Calculated properties

We ran DFT (r2SCAN) on the scandium indium aluminum nitride Sc₄InAl₂N₇ [R3̄m] (pressure: 1.5 GPa) and found that its a-axis length is 3.117 angstrom, its lattice parameter c is 53.23 angstrom, its calculated density is 4.969 g/cm3, its average nearest-neighbor distance is 2.186 angstrom, its shortest Al–neighbor distance in the first coordination shell is 2.116 angstrom and its largest Al–ligand distance in the first coordination shell is 2.136 angstrom.
We ran DFT (r2SCAN) on ordered Ga₀.₃₇₅Al₀.₆₂₅As [Cm] and found that its a-axis length is 13.90 angstrom, its unit-cell parameter b is 8.024 angstrom, its lattice parameter c is 6.949 angstrom, its calculated density is 4.289 g/cm3, its average nearest-neighbor distance is 2.455 angstrom and its cell angle beta (conventional cell) is 109.5 deg.
When the vanadium palladium gold sulfide V₂PdAuS₄ [P312] is calculated with DFT (r2SCAN), the a-axis length is 5.486 angstrom, the lattice parameter c is 15.05 angstrom, the calculated density is 6.774 g/cm3 and the average nearest-neighbor distance is 2.317 angstrom.
In experiments on GaS (R-3m), a = 3.605, c = 23.45 Å (3-layer polytype, powder X-ray diffraction). In experiments on GaS (P63/mmc), the density is 3910 kg/m³. When gallium monosulfide (GaS) [R3̄m] is calculated with HSE06+D3, the a-axis length is 3.592 angstrom, the lattice parameter c is 23.70 angstrom, the calculated density is 3.830 g/cm3, the average nearest-neighbor distance is 2.330 angstrom, the shortest Ga–neighbor distance in the first coordination shell is 2.330 angstrom and the largest Ga–ligand distance in the first coordination shell is 2.450 angstrom.
We ran r2SCAN+D3(BJ) on VPt₂S₂Se₄ [P3m1] (FM) and found that its a-axis length is 3.592 angstrom, its lattice parameter c is 16.09 angstrom, its calculated density is 7.581 g/cm3 and its average nearest-neighbor distance is 2.469 angstrom.
We ran DFT (r2SCAN) on the molybdenum indium carbide Mo₂In₂C [P6₃/mmc] ((0001) plane strained biaxially by -1%) and found that its a-axis length is 3.124 angstrom, its lattice parameter c is 19.43 angstrom, its calculated density is 8.767 g/cm3, its average nearest-neighbor distance is 2.407 angstrom, its shortest In–neighbor distance in the first coordination shell is 2.825 angstrom and its largest In–ligand distance in the first coordination shell is 3.124 angstrom.
We ran hybrid DFT (HSE06) on AlIn2GaP3Sb [Pm] (+0.8% biaxial strain in the (001) plane) and found that its a-axis length is 7.216 angstrom, its unit-cell parameter b is 4.172 angstrom, its lattice parameter c is 7.157 angstrom, its calculated density is 4.429 g/cm3, its average nearest-neighbor distance is 2.454 angstrom and its shortest P–neighbor distance in the first coordination shell is 2.369 angstrom.
We ran r2SCAN+D3(BJ) on the tantalum platinum selenide TaPtSe₄ [P2/m] and found that its a-axis length is 5.955 angstrom, its unit-cell parameter b is 3.643 angstrom, its lattice parameter c is 6.277 angstrom, its calculated density is 8.439 g/cm3, its average nearest-neighbor distance is 2.547 angstrom and its cell angle beta (conventional cell) is 90.22 deg.
We ran DFT (r2SCAN) on HfSc₅Ru₈In₂ intermetallic [P2/m] and found that its a-axis length is 7.816 angstrom, its unit-cell parameter b is 4.530 angstrom, its lattice parameter c is 7.851 angstrom, its calculated density is 9.141 g/cm3, its average nearest-neighbor distance is 2.741 angstrom and its cell angle beta (conventional cell) is 109.6 deg.
We ran r2SCAN+D3(BJ) on the niobium molybdenum selenide Nb₂Mo₃Se₁₀ [Cm] ((001) plane strained biaxially by -1.2%) and found that its a-axis length is 12.79 angstrom, its unit-cell parameter b is 3.326 angstrom, its lattice parameter c is 15.06 angstrom, its calculated density is 6.814 g/cm3, its average nearest-neighbor distance is 2.541 angstrom and its shortest Nb–neighbor distance in the first coordination shell is 2.531 angstrom.
When In₃PAs₂ [Imm2] ((001) plane strained biaxially by -0.8%) is calculated with DFT (r2SCAN), the a-axis length is 4.239 angstrom, the unit-cell parameter b is 12.71 angstrom, the lattice parameter c is 6.088 angstrom, the calculated density is 5.318 g/cm3, the average nearest-neighbor distance is 2.582 angstrom and the shortest P–neighbor distance in the first coordination shell is 2.555 angstrom.
When Ti6MoCo5 [Immm] is calculated with DFT (r2SCAN), the a-axis length is 4.266 angstrom, the unit-cell parameter b is 6.019 angstrom, the lattice parameter c is 12.79 angstrom, the calculated density is 6.851 g/cm3 and the average nearest-neighbor distance is 2.584 angstrom.
When ordered Sn₁.₅SiGe₀.₅N₄ [Cm] is calculated with DFT (r2SCAN), the a-axis length is 10.37 angstrom, the unit-cell parameter b is 6.059 angstrom, the lattice parameter c is 5.990 angstrom, the calculated density is 6.447 g/cm3, the average nearest-neighbor distance is 1.912 angstrom and the cell angle beta (conventional cell) is 125.2 deg.
When ZrTaNb₆ intermetallic [Amm2] is calculated with DFT (r2SCAN), the a-axis length is 4.640 angstrom, the unit-cell parameter b is 6.724 angstrom, the lattice parameter c is 9.529 angstrom, the calculated density is 9.267 g/cm3, the average nearest-neighbor distance is 2.839 angstrom and the shortest Nb–neighbor distance in the first coordination shell is 2.805 angstrom.
We ran DFT (r2SCAN) on LaPtAu₂ intermetallic [C2/c] (uniaxial strain ∥ [100]: +1.6%) and found that its a-axis length is 5.429 angstrom, its unit-cell parameter b is 13.71 angstrom, its lattice parameter c is 5.325 angstrom, its calculated density is 13.90 g/cm3, its average nearest-neighbor distance is 2.813 angstrom and its shortest Pt–neighbor distance in the first coordination shell is 2.744 angstrom.
When GaAlSTeSe [P1] ((100) plane strained biaxially by -1.5%) is calculated with DFT (r2SCAN), the a-axis length is 6.910 angstrom, the unit-cell parameter b is 7.904 angstrom, the lattice parameter c is 10.35 angstrom, the calculated density is 4.258 g/cm3, the average nearest-neighbor distance is 2.332 angstrom and the shortest Ga–neighbor distance in the first coordination shell is 2.204 angstrom.